Calculated properties

r²SCAN predicts that MgCu2P4 [Fddd, #70] has a Pugh's ratio B/G of 2.05, a longitudinal wave velocity of 6.19 km/s, a transverse acoustic velocity of 3.36 km/s, a Debye sound velocity vD of 3.75 km/s, a θD of 438 K and a minimum lattice thermal conductivity of 1.1 W/(m K).
r²SCAN gives orthorhombic magnesium silicon nitride [Pna21, #33] a Pugh's ratio B/G of 1.64, a longitudinal wave velocity of 10.4 km/s, a transverse acoustic velocity of 6.01 km/s, a Debye sound velocity vD of 6.67 km/s, a θD of 904 K and a minimum lattice thermal conductivity of 2.6 W/(m K). As measured, it has a longitudinal speed of sound of 10.33 km/s (polycrystal), a transverse speed of sound of 5.99 km/s (polycrystal), a mean speed of sound of 6.65 km/s (polycrystal) and a Debye temperature of 900 K (polycrystal, from elastic constants).
r²SCAN predicts that orthorhombic bismuth vanadium tetraoxide has a Pugh's ratio B/G of 2.40, a longitudinal wave velocity of 4.52 km/s, a transverse acoustic velocity of 2.34 km/s, a Debye sound velocity vD of 2.62 km/s, a θD of 329 K and a minimum lattice thermal conductivity of 0.91 W/(m K).
r2SCAN+rVV10 gives GaSnSe [R-3m, #166] (remark: metallic, and in good metals electrons carry most of the heat) a Pugh's ratio B/G of 2.04, a longitudinal wave velocity of 2.95 km/s, a transverse acoustic velocity of 1.61 km/s, a Debye sound velocity vD of 1.79 km/s, a θD of 175 K and a minimum lattice thermal conductivity of 0.37 W/(m K).
r²SCAN predicts that YbAu2In [Fm-3m, #225] (remark: metallic, and in good metals electrons carry most of the heat) has a Pugh's ratio B/G of 4.25, a longitudinal wave velocity of 2.88 km/s, a transverse acoustic velocity of 1.22 km/s, a Debye sound velocity vD of 1.38 km/s, a θD of 149 K and a minimum lattice thermal conductivity of 0.39 W/(m K).
r²SCAN gives ordered Mg0.5Zn0.5O [Pmc21, #26] a Pugh's ratio B/G of 2.96, a longitudinal wave velocity of 6.80 km/s, a transverse acoustic velocity of 3.28 km/s, a Debye sound velocity vD of 3.69 km/s, a θD of 482 K and a minimum lattice thermal conductivity of 1.4 W/(m K).
r2SCAN+U predicts that CaLaFeSnO6 [Pc, #7] has a Pugh's ratio B/G of 2.10, a longitudinal wave velocity of 6.83 km/s, a transverse acoustic velocity of 3.68 km/s, a Debye sound velocity vD of 4.11 km/s, a θD of 528 K and a minimum lattice thermal conductivity of 1.5 W/(m K).
r2SCAN+U predicts that jarosite-type NaV3(SO4)2(OH)6 has a Pugh's ratio B/G of 1.56, a longitudinal wave velocity of 6.14 km/s, a transverse acoustic velocity of 3.61 km/s, a Debye sound velocity vD of 4.00 km/s, a θD of 554 K and a minimum lattice thermal conductivity of 1.6 W/(m K).
r2SCAN+rVV10 predicts that CaLa2Se4 [P2/m] has a Pugh's ratio B/G of 1.62, a longitudinal wave velocity of 3.95 km/s, a transverse acoustic velocity of 2.30 km/s, a Debye sound velocity vD of 2.55 km/s, a θD of 241 K and a minimum lattice thermal conductivity of 0.48 W/(m K).
r²SCAN gives KAlMo2O8 (potassium aluminium molybdate) [P-3m1, #164] a Pugh's ratio B/G of 1.44, a longitudinal wave velocity of 5.00 km/s, a transverse acoustic velocity of 3.00 km/s, a Debye sound velocity vD of 3.32 km/s, a θD of 395 K and a minimum lattice thermal conductivity of 0.98 W/(m K).
r²SCAN predicts that Pb(N3)Br [Pnma] has a Pugh's ratio B/G of 1.78, a longitudinal wave velocity of 2.93 km/s, a transverse acoustic velocity of 1.66 km/s, a Debye sound velocity vD of 1.84 km/s, a θD of 205 K and a minimum lattice thermal conductivity of 0.49 W/(m K).
r2SCAN+rVV10 predicts that C10H6CuN6O8 [P-1, #2] has a Pugh's ratio B/G of 2.23, a longitudinal wave velocity of 3.91 km/s, a transverse acoustic velocity of 2.07 km/s, a Debye sound velocity vD of 2.32 km/s, a θD of 317 K and a minimum lattice thermal conductivity of 0.94 W/(m K).
r²SCAN predicts that Sr2Pd4ZnGa3 [P-4m2] (remark: metallic, and in good metals electrons carry most of the heat) has a Pugh's ratio B/G of 4.51, a longitudinal wave velocity of 3.91 km/s, a transverse acoustic velocity of 1.62 km/s, a Debye sound velocity vD of 1.83 km/s, a θD of 201 K and a minimum lattice thermal conductivity of 0.54 W/(m K).
r²SCAN predicts that Zr3NiGe3 [C2/m] (remark: metallic, and in good metals electrons carry most of the heat) has a Pugh's ratio B/G of 1.77, a longitudinal wave velocity of 5.82 km/s, a transverse acoustic velocity of 3.31 km/s, a Debye sound velocity vD of 3.68 km/s, a θD of 422 K and a minimum lattice thermal conductivity of 1.0 W/(m K).
r²SCAN predicts that RuRhGaSn [F-43m, #216] (remark: metallic, and in good metals electrons carry most of the heat) has a Pugh's ratio B/G of 3.23, a longitudinal wave velocity of 5.08 km/s, a transverse acoustic velocity of 2.38 km/s, a Debye sound velocity vD of 2.68 km/s, a θD of 322 K and a minimum lattice thermal conductivity of 0.90 W/(m K).
r2SCAN+rVV10 predicts that LaAg3Se3 [R-3, #148] has a Pugh's ratio B/G of 2.42, a longitudinal wave velocity of 3.32 km/s, a transverse acoustic velocity of 1.71 km/s, a Debye sound velocity vD of 1.92 km/s, a θD of 197 K and a minimum lattice thermal conductivity of 0.44 W/(m K).